Formula & Space group & System & Theory & Result & experiment \\
\hline
BaSbO3 & R-3 & -0.75% biaxial strain in the (11-20) plane & MS2 & calculated direct band gap 2.007 eV & unstrained BaSbO3 (breathing-distorted cubic perovskite, Fm-3m): smallest direct gap = 2.54 eV (powder, 300 K, diffuse reflectance spectroscopy) \\
BeSiAs2 & Pna21 & - & HISS & calculated direct band gap 2.073 eV; reciprocal of the direction-averaged inverse hole effective mass 0.289 m_0; Hill shear modulus 68.31 GPa; Hill-averaged Young's modulus 163.2 GPa; VRH Poisson's ratio 0.195; isotropic aggregate VP 6.584 km s⁻¹ & - \\
Rb2Te5 & C2/m & - & hybrid DFT (HSE06) & calculated direct band gap 1.223 eV & - \\
chalcopyrite MgSiN2 & - & +4.5% uniaxial strain along [110] & hybrid DFT (HSE06) & calculated direct band gap 4.981 eV & MgSiN2 (Pna21): smallest direct gap = 6.35 eV (film, optical transmittance) \\
KN3 & P4/mmm & - & DD-r2SCANH & calculated direct band gap 7.133 eV & - \\
GeO2 & Fm-3m & - & HISS & calculated direct band gap 3.825 eV & GeO2 (rutile, P42/mnm): band gap = 4.68 eV \\
GaBAs2 & R3m & +0.5% biaxial strain in the (10-10) plane & hybrid DFT (HSE06) & calculated direct band gap 1.053 eV & - \\
BiCuS2 & Pnma & at 4.5 GPa & HISS & calculated direct band gap 1.873 eV & BiCuS2 (Pnma) at ambient pressure: band gap = 1.65 eV \\